{"compound": "YUBi2", "space_group": "P4/mmm", "method": "r²SCAN", "mean atomic volume [Å^3/atom]": 33}
{"compound": "MgGe2", "space_group": "R-3m", "method": "WC", "E_f [eV per atom]": -0.1}
{"compound": "C22H16N2", "space_group": "P2_1/c", "system": "at 1 gigapascals", "method": "HSE06+D3", "mean atomic volume [Å^3/atom]": 9, "lab value": "C22H16N2 (P21/c) at ambient pressure: volume 10.29 Å³/atom (120 K, diffraction)"}
{"compound": "Mo4GaTe4Se4", "space_group": "F-43m", "system": "under biaxial strain of +0.75% in the (001) plane", "method": "TM", "remark": "doubtful: the smearing may have much effect on the result", "net spin moment [μB per atom]": 0.1}
{"compound": "ordered Ge0.5Si0.5O2", "space_group": "Pmmm", "method": "PBE0", "calculated direct band gap [eV]": 5.741}
{"compound": "Pt4CuZn3", "space_group": "I4/mmm", "system": "under biaxial strain of +3% in the (110) plane", "method": "PET-OMat-S (machine-learned potential)", "mean atomic volume [Å^3/atom]": 15}
{"compound": "Ba6SiGeO2", "space_group": "P4/mmm", "method": "GGA-PBEsol", "incompressibility [GPa]": 43}
{"compound": "GeI3", "space_group": "R-3", "system": "under biaxial strain of +3% in the (10-10) plane", "method": "HSE06+D3", "calculated energy band gap [eV]": 2.9}
{"compound": "CoPd5", "space_group": "P-6m2", "system": "under biaxial strain of +0.8% in the (0001) plane", "method": "r2SCAN+rVV10", "net spin moment [μB per atom]": 0.7}
{"compound": "SnIn4Te7", "space_group": "P-3m1", "system": "fixed SnSb4Te7 cell", "method": "HSE", "calculated energy band gap [eV]": 0.0}
{"compound": "BaPd5", "space_group": "P6/mmm", "method": "PET-OMat-S (machine-learned potential)", "mean atomic volume [Å^3/atom]": 20}
{"compound": "PdCu15", "space_group": "P-6m2", "method": "SevenNet-0 (machine-learned potential)", "G_Hill [GPa]": 43.57, "VRH-averaged elastic modulus E [GPa]": 119.1, "elastic constant C11 [GPa]": 205.8, "elastic constant C12 [GPa]": 123.8, "elastic constant C13 [GPa]": 111.3, "elastic constant C33 [GPa]": 235.3}
{"compound": "10H-ZnS", "space_group": "P6_3mc", "system": "sheared by +0.75% between the [11-20] and [1-100] axes", "method": "Stillinger-Weber (force field)", "ΔE vs. the undeformed cell [meV/atom]": 0.077, "shear stress [GPa]": 0.151}
{"compound": "Mg4Ge3Se5Te2", "space_group": "R3m", "system": "under biaxial strain of -1% in the (0001) plane", "method": "mBEEF", "hole effective mass (harmonic mean over directions) [mₑ]": 0.915}
{"compound": "Cs3Ag2I", "space_group": "P4/mmm", "system": "uniaxial strain ε = -3% along [100]", "method": "GGA-PBEsol", "calculated direct band gap [eV]": 0.808}
{"compound": "stibivanite-2M (Sb2VO5)", "system": "FM spin arrangement", "method": "vdW-DF", "net spin moment [μB per atom]": 0.1}
{"compound": "TaNiPt", "space_group": "C2/m", "method": "GGA-PBEsol", "mean atomic volume [Å^3/atom]": 15}
{"compound": "Fe4Ga3Ge", "space_group": "R3", "method": "optPBE-vdW", "mean density of states in a window of roughly ±0.2 eV centred on EF [states/eV per atom]": 0.838, "spin polarization near the Fermi level [%]": -47.61, "max. atomic spin moment ms [μB]": 1.805}
{"compound": "MgAg2SiTe4", "space_group": "I-42m", "system": "ε = -1.5% along [110], all other strain components zero", "method": "HSE", "calculated energy band gap [eV]": 1.4}
{"compound": "BaRhSO6", "space_group": "P312", "system": "sheared by +0.75% between the [0001] and [11-20] axes", "method": "AM05", "mean density of states in a window of roughly ±0.2 eV centred on EF [states/eV per atom]": 0.666, "max. atomic spin moment ms [μB]": 0.002}
{"compound": "CsRbAu6Se4", "space_group": "Cm", "method": "HSE", "remark": "doubtful: the gap is so narrow that the bands may be crossed or inverted", "calculated energy band gap [eV]": 0.1}
{"compound": "LiAgNaTaTe4", "space_group": "P222", "method": "LDA", "calculated energy band gap [eV]": 1.4}
{"compound": "C18H10Cl2O2S2", "space_group": "P-1", "system": "uniaxial strain ε = -3.6% along [100]", "method": "rVV10", "remark": "doubtful", "conduction-band effective mass [mₑ]": 5.76}
{"compound": "Y2ZrC3", "space_group": "P-3m1", "system": "fixed Y2ZrN3 cell", "method": "LAK", "calculated energy band gap [eV]": 0.0}